Simulation summary

ZnWO4 [P2/c] by HSE06 → static dielectric constant ε_0 18.2; vs experiment: static permittivity = 15 (microwave permittivity)
Hg4CdAs2I4 [P2_1] by r2SCAN+rVV10 → static dielectric constant ε_0 14.4
FeTiO3 [Cc] by r2SCAN+U, with HSE06's ε∞ → static dielectric constant ε_0 25.2
gamma-Bi2WO6 by r²SCAN → static dielectric constant ε_0 41.2; vs experiment: static permittivity = 60 (russellite, 298 K)
Rb2PbO3 [Cmc2_1] by r2SCANh → static dielectric constant ε_0 9.4
Mg2CdSe3 [Cc] by HSEsol → static dielectric constant ε_0 7.4
Ca3Al2O6 [I4/mmm] by PBE0 → static dielectric constant ε_0 15.9; vs experiment: Ca3Al2O6 (Pa-3): static permittivity = 14.5 (ceramic, microwave frequency, sintered at 1425 C)
LaAuO2 [P6_3/mmc] by HSE06 → static dielectric constant ε_0 12.3
MnNbCl6 [R-3] by r2SCAN+U, with HSE06's ε∞ → static dielectric constant ε_0 12.4
CuNiMnO4 [Imma] by r2SCAN+U, with HSE06's ε∞ → static dielectric constant ε_0 15.2
Mg3MoN4 [Pmn2_1] by r²SCAN → static dielectric constant ε_0 9.6
Li2TiSiO5 [Pnma] by r²SCAN → static dielectric constant ε_0 10.4; vs experiment: Li2TiSiO5 (P4/nmm): static permittivity = 9.89 (powder, microwave resonance with a network analyser)
chalcopyrite CuBSe2 by r²SCAN → static dielectric constant ε_0 9.9
Mg4Te3S [Pmm2] by r2SCAN+rVV10 → static dielectric constant ε_0 7.2
YSc3O6 [Ia-3] by r2SCANh → static dielectric constant ε_0 16.1
BaZnO2 [P3_121] by HSE06 → static dielectric constant ε_0 13.9
tetragonal BaO2 [I4/mmm] by PBE0 → static dielectric constant ε_0 15.3; vs experiment: static permittivity = 10.7 (C11, at 2 MHz)
LaZrSbO6 [Pna2_1] by r2SCANh → static dielectric constant ε_0 16.2
InGa3O6 [Cm] by r²SCAN → static dielectric constant ε_0 13.9
monoclinic HfMo2O8 [C2/c] by r2SCANh → static dielectric constant ε_0 12.3
BaZn(BO3)F [P-6] by r²SCAN → static dielectric constant ε_0 9.8
wurtz-stannite Ag2CdGeS4 by r2SCANh → static dielectric constant ε_0 8.7
W3TeO12 [P1] by r2SCAN+U → static dielectric constant ε_0 30.8
In6WO12 [R-3] by HSE06 → static dielectric constant ε_0 41.0
ZnBeTe2 [P-4m2] by HSEsol → static dielectric constant ε_0 9.0
Ba3Ge2Sb4 [P2_1/c] by r2SCAN+rVV10 → static dielectric constant ε_0 19.3
chalcopyrite BeGeAs2 by HSEsol → static dielectric constant ε_0 11.5
GaSb3O6 [Cc] by r2SCANh → static dielectric constant ε_0 16.1
AgMg2AlTe4 [I-42m] by r2SCANh → static dielectric constant ε_0 7.9
Li3BiS3 [P-31m] by r²SCAN → static dielectric constant ε_0 27.6
AlVO3 [R-3] by r2SCAN+U, with HSE06's ε∞ → static dielectric constant ε_0 15.9
AgAuF4 [I4/mcm] by PBE0 → static dielectric constant ε_0 5.8